PBE gives CoMg4O5 in Immm an average volume per atom of 9.6 Å³ per atom.

LDA gives SrSi2 in I4_1/amd an average volume per atom of 21.6 Å³ per atom. When it is measured, the volume is 22.63 Å³/atom (diffraction).

PBEsol predicts that CdMg3Zn2O6 in P1 has an average volume per atom of 12.5 Å³ per atom.

PBEsol gives β-Sn3N4 an average volume per atom of 16.6 Å³ per atom.

PBEsol gives MgGeO3 in C2/m an average volume per atom of 10.9 Å³ per atom. Experiment gives MgGeO3 (C2/c) a volume of 10.88 Å³/atom (293 K, diffraction).

PBEsol gives In4PAs2Sb in Cmmm an average volume per atom of 23.2 Å³ per atom.

SevenNet-0 (machine-learned potential) predicts that CuGaS2 in P4/mmm has an average volume per atom of 16.3 Å³ per atom. In the lab, CuGaS2 (I-42d) shows a volume of 18.75 Å³/atom (diffraction).

PBEsol predicts that HgMg2Se3 in Imm2 has an average volume per atom of 27.0 Å³ per atom.